Crystal  Space group  Case  Functional  Volume [Å³/atom]  experimental value
Ru5CoNi2  I4/mmm  at 16 GPa  GGA-PBEsol  11.7  -
Sr₄Sn₃O₁₀  No. 139  -  MACE-MPA-0 (machine-learned potential)  14.5  -
C8H12N4  P-1  +2.4% uniaxial strain along [001]  r²SCAN+D3(BJ)  9.4  unstrained C8H12N4 (P-1): volume = 9.86 Å³/atom (183 K, diffraction)
AlRuO₃  No. 221  -  revTPSS  11.5  -
InPSTe2  Imm2  -  r²SCAN  28.0  -
InGa2BSb4  R3m  -  GGA-PBEsol  27.2  -
In₂AlGaSe₄  No. 1  +0.8% biaxial strain in the (010) plane  PET-OMAD-S (machine-learned potential)  26.0  -
SnZn₄Se₅  No. 139  at 10 GPa  PET-MAD-S 1.6 (machine-learned potential)  18.4  -
chalcopyrite silver gallium ditelluride  -  +1% biaxial strain in the (001) plane  MACE-MPA-0 (machine-learned potential)  32.0  unstrained AgGaTe2 (I-42d): volume = 29.51 Å³/atom (diffraction)
hafnium digermanide  No. 139  -  GGA-PBEsol  17.4  HfGe2 (Cmcm): volume = 18.03 Å³/atom (diffraction)
L12 TiPd3  Pm-3m  -2.4% uniaxial strain along [111]  r²SCAN  14.6  unstrained TiPd3 (Pm-3m): volume = 13.94 Å³/atom (diffraction)
C27H22N2O  P-1  at 1 GPa  PET-MAD-S 1.6+D3(BJ) (machine-learned potential)  8.3  C27H22N2O (P-1) at ambient pressure: volume = 9.21 Å³/atom (110 K, diffraction)
ZnY₂Pd₃  No. 123  -  HSE06  19.2  -
C2Cl2FNS  P212121  +3.6% biaxial strain in the (001) plane  r²SCAN+rVV10  20.0  unstrained C2Cl2FNS (P212121): volume = 20.56 Å³/atom (193 K, diffraction)
CaZn₂Bi₂  No. 164  -  PET-OMAD-S (machine-learned potential)  26.7  -
HgSnBi₂  No. 225  at 4.5 GPa  HSE06  26.3  -